1. pyrope garnet Al2Mg3Si3O12: rev-vdW-DF2 (remark: without LO-TO splitting) maximum zone-center phonon frequency (no LO-TO splitting) 1031 cm^-1
2. calcite-type NiCO3: PET-OMATPES (a learned potential that was trained on r²SCAN), at its own relaxed structure and not DFT's formation enthalpy -1.36 eV/atom [expt.: formation enthalpy -694.5 kJ/mol (298.15 K)]
3. zincblende InAs: PBEsol, at 300 K with vibrations, on the crystal relaxed again in that cell volume per atom 28.4 Å³/atom [expt.: volume 27.79 Å³/atom (diffraction)]
4. NaAsS2 (P21/c): r²SCAN0 calculated band gap 2.89 eV [expt.: band gap 2.23 eV]
5. sanmartinite (WZnO4): vdW-DF3-opt2 compression modulus 152 GPa [expt.: bulk modulus 153 GPa (ultrasonic velocities)]
6. stibnite Sb2S3: HSE06, corrected for spin-orbit coupling calculated band gap 1.88 eV [expt.: band gap 1.62 eV]
7. MnP-type PdGe (Pnma): PBE+D3 cell volume per atom 15.9 Å³/atom [expt.: volume 15.75 Å³/atom (diffraction)]
8. SrB6 (Pm-3m): HSE06 calculated band gap 0.44 eV [expt.: band gap 1.0 eV (cubic hexaboride (CaB6 type), 20 K, ARPES)]
9. Tl4PbTe3 (I4/mcm): r²SCAN+D4 lattice parameter a 8.912 angstrom, cell length c 13.225 angstrom [expt.: a = 8.841 Å (tetragonal)]
10. Fe2YbO4 (R-3m): BLYP local spin moment on Yb 0.47 μB, local spin moment on Fe 3.34 μB, local spin moment on O 0.17 μB
11. Th3P4-type Hf3N4: SCAN second-order elastic constant C33 436 GPa, second-order elastic constant C44 119 GPa, second-order elastic constant C66 119 GPa
12. C54 TiSi2 (Fddd): vdW-DF3-opt2 effective isotropic shear modulus μ 114 GPa, aggregate Young's modulus 270 GPa, orientation-averaged Poisson's ratio 0.188, second-order elastic constant C11 312 GPa, second-order elastic constant C12 28.4 GPa, second-order elastic constant C13 85.1 GPa [expt.: shear modulus 116.9 GPa (single crystal, Hill average of Nakamura's measured elastic constants), Young's modulus 255.6 GPa (ceramic, 293 K, hot pressed, grain size 20-30 um), Poisson's ratio 0.24]
13. CaSnO3 (Pnma): revPBE+D3 calculated E_g (direct) 2.69 eV
14. delafossite FeCuO2: BLYP calculated band gap 0.22 eV [expt.: band gap 1.5 eV (delafossite)]
15. CrNaSi2O6 (C2/c): revPBE effective isotropic shear modulus μ 68.9 GPa, aggregate Young's modulus 171 GPa, orientation-averaged Poisson's ratio 0.244, second-order elastic constant C11 193 GPa, second-order elastic constant C12 77.9 GPa, second-order elastic constant C13 49.5 GPa
16. Fe3Si (Fm-3m): r²SCAN+D3 longitudinal wave velocity v_l 5.94 km/s, transverse speed of sound 2.84 km/s, Debye temperature (Θ_D) 390 K [expt.: Debye temperature 477 K]
17. InLiS2 (Pna21): optB86b-vdW cell volume per atom 22.8 Å³/atom [expt.: volume 22.43 Å³/atom (diffraction)]
18. cubic ZnTe, on the r2SCAN+rVV10 structure: G0W0@r²SCAN calculated band gap 2.64 eV [expt.: band gap 2.39 eV (2 K)]
19. 1T-VSe2 (P-3m1): rVV10 net spin moment 0.26 Bohr magnetons per atom
20. cubic Ag3PO4, on the r2SCAN structure: LC-ωPBE calculated band gap 7.33 eV
21. chalcopyrite CuGaTe2 (I-42d): r²SCAN+rVV10, Reuss's bound at 300 K compression modulus 56 GPa [expt.: bulk modulus 51.5 GPa (from speeds of sound)]
22. Ba5B3O9F (Pnma), on the r2SCAN structure: an optimally tuned hybrid with spin-orbit coupling calculated E_g (direct) 7.13 eV [expt.: optical gap 5.42 eV (orthorhombic, Sr5(BO3)3F type, single crystal, 80 K, optical absorption)]
23. karrooite (MgTi2O5) (Cmcm): vdW-DF-cx compression modulus 169 GPa [expt.: bulk modulus 165 GPa (karrooite, pseudobrookite type, ordered cations, isothermal, K' fixed at 4, high-pressure X-ray diffraction)]
24. tetragonal Na3PS4: PBE+D3 cell volume per atom 20.3 Å³/atom [expt.: volume 21.44 Å³/atom (300 K, diffraction)]